DFT results

Formula, Space group, System, experiment, Functional, Remark, Result
ZnMnTe₂, "Pmmm, #47", +0.75% biaxial strain in the (010) plane, -, optB88-vdW, -, D(E) averaged from about 0.4 eV below to about 0.4 eV above EF 0.246 states/eV per atom; largest local magnetic moment (spin contribution) 4.149 μB; energy difference ΔE with respect to the unstrained lattice 0.988 meV atom⁻¹; direction-averaged in-plane stress σip (positive for tension) 0.802 GPa
WN₂, "P6₃/mmc, #194", -, WN2 (R-3m): volume 13.18 Å³/atom (diffraction), revPBE, -, volume 9.8 Å^3/atom
BaAl2HfO6, P4/mmm, -, -, LDA, -, average electron effective mass 0.50 m_0
InSb, -, -, volume 34.12 Å³/atom (diffraction), revTPSS, -, volume 35.1 Å^3/atom
Na₃AsP₂H₁₈, "P3̄m1, #164", -1.5% biaxial strain in the (10-10) plane, -, HSE06, -, calculated direct band gap 1.563 eV
ordered SnS₀.₅Se₀.₅, -, atomically thin sheet, -, PBEsol, -, electron affinity χ 3.52 eV
SiGe5P8, Pm, -, -, PBE, -, calculated density 3.256 g/cm^3; mean nearest-neighbour distance 2.329 Å; unit cell dimension a 9.881 Å; b lattice parameter 3.801 Å; unit-cell parameter c 9.947 Å; β (conventional cell) 119.3 deg
TaMoSe₄, "P2/m, #10", -, -, LDA, -, D(E) averaged from about 0.2 eV below to about 0.2 eV above EF 0.534 states/eV per atom
ZrNbTi₂O₈, "C222, #21", -, -, LAK, doubtful, D(E) averaged from about 0.4 eV below to about 0.4 eV above EF 0.275 states/eV per atom; spin polarization near EF 78.29 %
nitratine (NaNO₃), "R3̄c, #167", -3% biaxial strain in the (0001) plane, -, HSE03, -, calculated direct band gap 5.025 eV
Pd₃In₄, "I4/mmm, #139", -, -, PBEsol, -, volume 18.4 Å^3/atom
AlNbO4, P2/c, -, -, WC, -, G_VRH 93.85 GPa; VRH-averaged elastic modulus E 244.7 GPa; ν_VRH 0.304; longitudinal sound velocity vl (polycrystalline) 8.120 km s⁻¹; S-wave velocity of the polycrystalline material 4.312 km s⁻¹